Simulation summary

HoTiB4 (P6/mmm, no. 191) | r2SCAN | theoretical density 7.05 g/cc | E_hull (compound itself excluded from the hull) 19 meV per atom | total DOS at the Fermi energy 0.23 per eV per atom
Ti5Al2C3 MAX phase | r2SCAN | width of the photon-energy range with indefinite permittivity 0.00 eV | chroma C* 2 | L* value 73 | a* 2 | CIE 1976 colour parameter b* -2 | lowest principal plasma energy 1.57 eV
SO2 (Aea2) | r2SCAN+rVV10 | average volume per atom 17.0 Å³ per atom [measured: volume = 18.45 Å³/atom (143 K, diffraction)]
Hg2Pb (P6_222, no. 180) | a learned potential, harmonic, on a structure that the potential relaxed and DFT didn't | frequency of the softest zone-centre optic mode with a machine-learning interatomic potential (negative when imaginary) 1 1/cm | highest Γ-point phonon frequency without LO-TO splitting (machine-learning potential) 84 1/cm | phonon ω_min over cell-doubling q (ML potential, < 0 if imaginary) -2 1/cm | highest phonon frequency from a machine-learned interatomic potential 91 1/cm